First-principles data

Crystal, Symmetry, Case, Method, Remark, Result, observed
amorphous InGaZnO4, -, "O atom (bonded to 2 In, 1 Ga and 1 Zn at 1.91 to 2.25 Å), defect-free, quenched sample 2", HSE06 on r²SCAN geometries, such values missed their lab check; a learned potential made the glass, electric quadrupole coupling constant C_Q of the O-17 nucleus -2.64 MHz, -
"SiIN(CH3)2 adsorbate on TaSi2(10-12), Si-terminated", -, -, rev-vdW-DF2, -, minimum bond length from adsorbed-species nitrogen to surface silicon 1.95 Å; shortest adsorbate-surface Si-Si bond length 2.49 Å; minimum bond length from adsorbed-species silicon to surface tantalum 2.61 Å; d_C–N of the adsorbed species 1.48 Å; d_N–Si of the adsorbed species 1.93 Å; d_Si–I of the adsorbed species 2.55 Å, -
gas-phase ion-pair formation e⁻ + GeMe3(OPh) → GeMe2(OPh)⁺ + CH3⁻ + e⁻, -, -, ωB97M-V//ωB97X-D3(BJ), not checked against measurements, thermochemical threshold E_th(0 K) 9.74 eV, -
gaseous Cu(NH2)(acac), -, name: (acetylacetonato)(amido)copper, r²SCAN-D4//ωB97X-D3(BJ), not checked against measurements, vertical ionization potential 7.68 eV, -
Si(111) with one H bonded to every outermost Si atom, -, "etch step (*Si)2SiCl2 → the surface without it + SiCl2(g) (SiCl2 leaving; once the site has reacted with 1 HCl), lateral cell area of 1.15 nm²", r²SCAN+rVV10, the saddle may be that of another motion, "Si-Si distance at the transition state (a bond that the reaction breaks, shorter of two) 4.77 Å; Si-Si distance at the transition state (a bond that the reaction breaks, longer of two) 5.43 Å; lower bound on the imaginary-mode wavenumber of the transition state 29 1/cm", -
aqueous [Zn(NH3)3(OH)]⁺, -, "tetrahedral, singlet", B3LYP-D4/C-PCM with no outer waters, -, harmonic wavenumber of the highest-frequency mode 3818 1/cm, -
an adlayer of cod on Al/Ir-terminated IrAl(110), -, "1.79 nm² cell, cod: 1,5-cyclooctadiene", RPBE//rev-vdW-DF2, not checked against measurements, "mean energy of adsorption per adsorbed species at 0.6 nm⁻² (more negative = stronger binding, zero = unbound) -0.14 eV; mean energy of adsorption per adsorbed species at 1.1 nm⁻² (more negative = stronger binding, zero = unbound) 0.03 eV; mean energy of adsorption per adsorbed species at 1.7 nm⁻² (more negative = stronger binding, zero = unbound) 0.12 eV; mean energy of adsorption per adsorbed species at 2.2 nm⁻² (more negative = stronger binding, zero = unbound) 0.18 eV; mean energy of adsorption per adsorbed species at 2.8 nm⁻² (more negative = stronger binding, zero = unbound) 0.27 eV; mean energy of adsorption per adsorbed species at 3.4 nm⁻² (more negative = stronger binding, zero = unbound) 0.72 eV", -
"In-Ga-Zn oxide (amorphous, 3:2:1 metal atomic ratio)", -, "Ga atom (bonded to 4 O at 1.79 to 1.94 Å), sample 2, generated by quenching, no defect introduced", HSE06 on r²SCAN geometries, such values missed their lab check; a learned potential made the glass, ⁷¹Ga quadrupolar coupling constant C_Q 24.6 MHz, -
InP, No. 216, "In_P substitutional defect in the P core of a 60° full dislocation, Burgers vector 1/2⟨110⟩, line along ⟨110⟩, glide plane (111), core structure: glide set, with a 5/7 ring and a single period, one defect per 16.7 Å of line", HSE06 on r²SCAN geometries, the same calculation in r2SCAN missed its lab check in Si, "E_b to the dislocation (q = 0, E_b > 0 attractive) 2.42 eV", -
lone tin (Sn) atom on free-standing monolayer h-BN with a six-atom vacancy cluster forming one ring, -, -, RPBE on r²SCAN+rVV10 geometries, the same calculation in r2SCAN+rVV10 missed its lab check, "maximum binding energy over all sites, relative to the free atom (positive = bound) 4.98 eV; energy of the transition state for crossing the sheet, with the free atom as zero -4.92 eV; energy change from an adatom on the pristine sheet to the most stable site -4.94 eV; transition-state energy for passing through the sheet, relative to an adatom on the pristine sheet -4.88 eV", -
"NiO (100) surface, no adsorbates", -, "reaction Ni(Me2amd)* + H(Me2amd)(g) → Ni(Me2amd)2* + H* (on O) (Me2amd = N,N'-dimethylacetamidinate) at a top Ni atom (originally bonded to 5 O), lateral cell area of 1.38 nm²", r²SCAN+rVV10, not checked against measurements; crowded by its periodic images, reaction energy of the ligand uptake step -1.11 eV, -
adsorbed RhCl(CO) on Al/Rh-terminated RhAl(110), -, -, rev-vdW-DF2, -, d_Rh–Cl of the adsorbed species 2.32 Å, -
AlNi, No. 221, "tensile loading in the [211] direction, uniaxial stress state", r²SCAN, -, volumetric strain at a tensile strain of 15% 4.8 %; volumetric strain at a tensile strain of 17.5% 5.5 %; volumetric strain at a tensile strain of 18.1% 5.5 %; volumetric strain at a tensile strain of 18.8% 5.7 %; volumetric strain at a tensile strain of 20% 5.9 %; volumetric strain at a tensile strain of 21.3% 6.1 %, -
wurtzite AlN with Mg on 16.7% of the cation sites and Si on 16.7% of the cation sites, -, "(0001) film at -3% biaxial strain, one quasi-random Al32Mg8Si8N48 cell", r²SCAN+rVV10, -, cell volume normalized per cation site 20.05 Å3; c/a ratio 1.677; average internal parameter u 0.3735; mean biaxial stress (tension positive) -15.1 GPa, -
Mg3Pt, No. 194, r2SCAN-optimized geometry, r²SCAN + Boltzmann transport with a constant mean free path, "this method missed its lab check; a component's sign depends on the scattering that is assumed; the bands' parts of the mean Hall coefficient nearly cancel, so unequal scattering could change even its sign", weak-field ordinary Hall coefficient at 295 K with the magnetic field along the a axis -0.357 ×10⁻¹⁰ m³/C; ordinary part of the weak-field Hall coefficient at 295 K for H//c (R_H < 0 if electron-like) 1.22 ×10⁻¹⁰ m³/C; direction-averaged ordinary low-field Hall coefficient R_H at 295 K (negative for electrons) 0.170 ×10⁻¹⁰ m³/C, -
Q³ α-cristobalite SiO2(101) surface (4.9 SiOH nm⁻²), -, "band of the symmetric C-H stretch of CH3 bonded to In (2 modes per cell) at the reacting site after the step O-H* + InMe3 → O-InMe2* + CH4, lateral cell size 1.6 nm²", GGA-PBEsol, the product may have lower forms, average length of the bonds undergoing the stretching vibration 1.100 Å, -
C15 ZrMo2, Fd-3m, -, GGA-PBEsol, -, a-axis length 7.532 Å, a = 7.548 Å (diffraction)
NH2NH* → NH2N* + H* on W(110), -, -, RPBE//rev-vdW-DF2, not checked against measurements, Δ_rE for separately adsorbed species -0.63 eV, -
corundum (Al2O3), -, "Ga_Al–O_i, charge 0, atom: O with 1 O at 1.46 Å and 2 Al at 1.84 to 1.91 Å, part of the defect", PBEsol ΔSCF on r²SCAN geometries, such values missed their lab check, O 1s core-level binding energy shift from the defect-free crystal 1.33 eV, -
NiCuSb2, P-3m1, r2SCAN structure, r²SCAN with spin–orbit coupling + Boltzmann transport with a constant mean free path, the same calculation in r2SCAN missed its lab check; the mean Hall coefficient's sign depends on the scattering that is assumed, weak-field ordinary Hall coefficient at 295 K with the magnetic field along the a axis 1.17 ×10⁻¹⁰ m³/C; ordinary part of the weak-field Hall coefficient at 295 K for H//c (R_H < 0 if electron-like) 1.06 ×10⁻¹⁰ m³/C; direction-averaged ordinary low-field Hall coefficient R_H at 295 K (negative for electrons) 1.13 ×10⁻¹⁰ m³/C, -
reaction Hf(N(CH3)2)N* → Hf(N(CH3)2)* + N* on Hf/N-terminated HfN(100), -, -, rev-vdW-DF2, this method missed its lab check; the program warned about an electronic state; the saddle has no imaginary mode on a rigid slab; the top lies below the separated reactants or products, "intrinsic activation energy of the surface step, from the adsorbed reactant 2.67 eV", -
zinc-blende SiGe, F-43m, "vacancy of Si next to interstitial H, an ordered alloy, charge -1, spin 1, about C3v symmetry, nucleus: Ge with 3 Si at 2.40 to 2.43 Å and 1 H at 2.74 Å, with the most spin, mean of 3 alike", DD-PBE0 on HSE06 geometries, -, spin density integrated over the atom's Voronoi cell 0.263 electrons, -
MgF2(110), -, "reaction Mg* + 2 F* → Mg vacancy + MgF2(g) at a top Mg atom (originally bonded to 5 F), lateral cell area of 1.58 nm²", r²SCAN+rVV10, not checked against measurements, energy cost of releasing the etch product from the surface into the gas phase 6.21 eV, -
β-Ga2O3 (C2/m) with Sc on 1.67% of the Ga sites (6.3×10²⁰ cm⁻³), -, "periodic array of neutral dopants, site beside 6 O, at the undoped r2SCAN lattice, no spin-orbit coupling", LAK on r²SCAN geometries, not checked against measurements, "ratio of doped to pristine conduction band velocity where E_F would lie with one electron per dopant, corrected for the array's zone folding 0.99; spectral weight retained by the unfolded CB at the energy that one electron per dopant would fill it to 98 %; contribution of scandium orbitals to the conduction band at the hypothetical Fermi surface for one electron per dopant 0.3 %; replaced-atom character of the undoped conduction band at the energy corresponding to a filling of one electron per dopant 0.9 %", -